Calculated properties

formula	symmetry	system	theory	volume [Å³/atom]	measured
1T-stannic sulfide	-	[11-20] axis strained uniaxially by +0.8%	PET-OMat-S+D3(BJ) (machine-learned potential)	22.7	-
BSe	R-3m	-	LDA	15.8	-
tetragonal barium tungsten oxide	-	under 6 GPa pressure	PBEsol	15.2	-
TiAl3-type Pd3Ta	-	[100] axis strained uniaxially by +1.2%	PBEsol	15.0	unstrained Pd3Ta (I4/mmm): volume = 15.01 Å³/atom (diffraction)
Ga2Ni3Mn	P-3m1, trigonal	(0001) biaxial strain, ε = +1.5%	SevenNet-0 (machine-learned potential)	12.5	-
Zn6SSe2Te3	P3m1, trigonal	-	Stillinger-Weber (force field)	25.2	-
GaCu2Rh	P4/mmm, tetragonal	[110] axis strained uniaxially by +3%	r2SCAN	12.8	-
GaCo2Y3	P4/mmm, tetragonal	(001) biaxial strain, ε = -0.75%	r2SCAN	20.6	-